Calculated properties

formula  symmetry  case  functional  remark  result  lab value
BCuHg2Se4  I-4  -  r2SCAN+rVV10  -  formation energy -0.20 eV/atom  -
α-YDS  -  vanadium dopant on an yttrium site  r2SCAN, against HSE06's band edges  -  defect's donor level, below the conduction-band bottom 4.61 eV; defect's acceptor level, above the valence-band top 3.64 eV; defect's deepest level, from the nearer band edge 2.90 eV  -
TbTe2Tl  R-3m  (0001) surface  the study of adsorption in HSE06+D4 (starting from r2SCAN+rVV10's structures)  -  adsorption energy of CO by HSE06+D4 -0.26 eV  -
As3In4Se  I-42m  -  r2SCAN+rVV10  -  share of the equilibrium shape on {001} 0.5 %  -
ζ-N3Ti4  -  phosphorus in an interstitial position  r2SCAN meta-GGA  -  binding energy of one added P atom -0.10 eV; volume that one added P atom takes up 15.5 Å³; change of the cell's net moment with one P atom added 0.00 μB  -
Ge2O7Sn2  P-1  -  HSE06 hybrid DFT  -  complexity factor of the electrons in HSE06 1.4; electron mass in HSE06, in the lightest direction 0.86 mₑ; electron mass in HSE06, in the heaviest direction 3.48 mₑ; least vertical distance from the electrons' band to the next, near its edge, in HSE06 0.27 eV; assured complexity factor of the electrons in HSE06 1.4; assured density-of-states mass of the electrons in HSE06 1.67 mₑ  -
CuFeGe2Ni  P3m1  (01-11) surface, slab: large  r2SCAN meta-GGA  -  adsorption energy of H by r2SCAN -0.18 eV  -
Tl4ThTe4  C2/m  -  r2SCAN meta-GGA  -  magnetic moment 0.00 μB/atom  -
CrO6Tm3  R-3  -  r2SCAN+U  4f moments left out; the magnetic order is undecided  largest atomic moment 2.50 μB; magnetisation 0.27 T; lead of parallel spins over the best other order 0.0 meV per magnetic atom  -
CaF4Sb2Se2  I4/mmm  -  r2SCAN meta-GGA  -  volume 16.8 Å³/atom  -
Ag4Cd2Sm  I4/mmm  -  r2SCAN meta-GGA  -  density 9.44 g/cm³; energy above competing phases -4 meV/atom; states at Fermi level 0.50 per eV per atom  -
H-phase AlNTi2  -  (10-10) surface  the study of adsorption in HSE06 (starting from r2SCAN's structures)  -  adsorption energy of H by HSE06 -0.87 eV; adsorption energy of N by HSE06 -1.88 eV; adsorption energy of H less that of N by HSE06 1.01 eV  -
Zr5BBi3  P63/mcm  -  r2SCAN meta-GGA  -  volume 21.3 Å³/atom  -
Al16C20FNb8  R-3m  ISPIN = 1  r2SCAN meta-GGA  -  density 4.71 g/cm³; cohesive energy 6.13 eV/atom; states at Fermi level 0.154 per eV per atom  -
B11CuO54S12  P1  -  r2SCAN+rVV10  -  density 2.84 g/cm³; energy above competing phases 27 meV/atom; cohesive energy 5.09 eV/atom  -
Ag2AlInO4  P-3m1  -  r2SCANh  -  formation energy -1.62 eV/atom  -
K2MgO4Si  Pca2_1  -  HSE06 hybrid DFT  -  computed least direct gap 5.81 eV; density 2.75 g/cm³; energy above competing phases -22 meV/atom  -
La3Mg4Sn4  Immm  (121) surface  r2SCAN meta-GGA  -  adsorption energy of whole NH3 in r2SCAN -0.99 eV  -
AuSbTi6  Pm-3  (211) surface  r2SCAN meta-GGA  -  surface energy 1.86 J/m2  -
Li2PtSb  F-43m  temperature: 1300, phases: crystal  r2SCAN+rVV10  -  volume of the crystal at 1300 K, by ab initio dynamics 16.99 Å³ per atom  -
C2PtRb2  P-3m1  -  r2SCAN+rVV10  -  volume 25.6 Å³/atom  volume = 26.08 Å³/atom (diffraction)
double perovskite Ba2CoMoO6  -  (100) surface, slab: large  r2SCAN meta-GGA  -  adsorption energy of OH by r2SCAN -0.987 eV  -
In3Pd12Ta  Cmmm  -  r2SCAN meta-GGA  -  density 11.86 g/cm³; energy above competing phases -5 meV/atom; cohesive energy 4.55 eV/atom; states at Fermi level 0.39 per eV per atom  -
Cu7O12Sr  Im-3  (111) surface  r2SCAN meta-GGA  -  surface energy 1.20 J/m2  -
LaYbSe3  Cmcm  -  r2SCAN+rVV10  -  shear modulus 27 GPa; Young's modulus 71 GPa  -
CdCu2GeS2Se2  C2  arsenic dopant on a sulfur site  r2SCAN, against HSE06's band edges  -  defect's donor level, below the conduction-band bottom 0.65 eV; defect's acceptor level, above the valence-band top 0.54 eV; defect's deepest level, from the nearer band edge 0.54 eV  -
Ga4NbO8  C2/m  -  r2SCAN meta-GGA  -  bulk modulus 165 GPa  -
B5Ir2Mo2Pt  Imm2  -  r2SCAN meta-GGA  -  bulk modulus 295 GPa  -
C15 Ir2Y  -  -  r2SCAN meta-GGA  −1.16 eV and −1.04 eV on other faces  adsorption energy of H2O by r2SCAN -1.24 eV  -
defect spinel O8Ti3Zn2  -  nitrogen in an interstitial position  the study of a defect in HSE06 (with r2SCAN's lattice and size correction)  -  defect's donor level by HSE06, below the conduction-band bottom 1.95 eV; defect's acceptor level by HSE06, above the valence-band top 2.80 eV; defect's deepest level by HSE06, from the nearer band edge 2.15 eV  -
Ac3P2S  Immm  (105) surface  r2SCAN meta-GGA  -  work function 2.29 eV  -
Al8C7Hf  R-3m  -  HSE06 hybrid DFT  -  volume 11.6 Å³/atom  -